Calculated properties

rev-vdW-DF2 predicts that GaCl3 (space group P-1) has an atomic volume of 28.5 Å3/atom. When GaCl3 (C2/m) is measured, the volume is 29.31 Å³/atom (diffraction).
PET-OMat-S (machine-learned potential) gives Ti$_2$Si (space group I4/mcm) an atomic volume of 15.6 Å3/atom.
GGA-PBEsol predicts that scheelite-type NaO$_4$I (+1% isotropic strain within the (001) plane) has an atomic volume of 14.1 Å3/atom. Measurements on unstrained NaO4I (I41/a) find a volume of 14.18 Å³/atom (diffraction).
GGA-PBEsol predicts that MoIrCo$_5$Al (space group Amm2) (-1% isotropic strain within the (100) plane) has an atomic volume of 11.3 Å3/atom.
HISS predicts that Ba$_2$PdNiSb$_2$ (space group P$\bar{6}$m2) (-1.2% isotropic strain within the (0001) plane) has an atomic volume of 28.7 Å3/atom.
GGA-PBEsol gives RbZn$_4$As$_3$ (space group P4/mmm) (+0.5% isotropic strain within the (001) plane) an atomic volume of 22.0 Å3/atom. As measured, unstrained RbZn4As3 (P4/mmm) has a volume of 22.52 Å³/atom (200 K, diffraction).
DFT-LDA gives ordered Mg$_{0.5}$Cd$_{0.5}$S$_{0.5}$Se$_{0.25}$Te$_{0.25}$ (space group Amm2) an atomic volume of 26.2 Å3/atom.
HSE06 hybrid DFT predicts that NiCu$_2$Sn$_4$ (space group C2/m) has an atomic volume of 19.1 Å3/atom.
GGA-PBEsol gives Fe3Al5 (space group P4/mmm) an atomic volume of 12.3 Å3/atom.
HSE06 hybrid DFT gives AlNbO4 (space group Cmcm) an atomic volume of 11.8 Å3/atom.
r2SCAN meta-GGA predicts that BaMnNiP$_2$ (space group I$\bar{4}$m2) has an atomic volume of 18.1 Å3/atom.
GGA-PBEsol predicts that ordered Sr$_2$InCu$_3$Sn$_{1.5}$Ge$_{2.5}$ (space group Fmm2) has an atomic volume of 20.6 Å3/atom.
mBEEF predicts that Bi$_8$Te$_3$ (space group R$\bar{3}$m) has an atomic volume of 34.5 Å3/atom.
DFT-LDA gives PtAgF$_4$ (space group C2/m) an atomic volume of 14.1 Å3/atom.
GGA-PBEsol gives Hg$_3$Zn$_3$Se$_4$Te$_2$ (space group P3m1) (uniaxial strain ∥ [0001]: -4.5%) an atomic volume of 27.0 Å3/atom.
GGA-PBEsol gives LiCu$_3$ZrTe$_4$ (space group P$\bar{4}$3m) an atomic volume of 25.2 Å3/atom.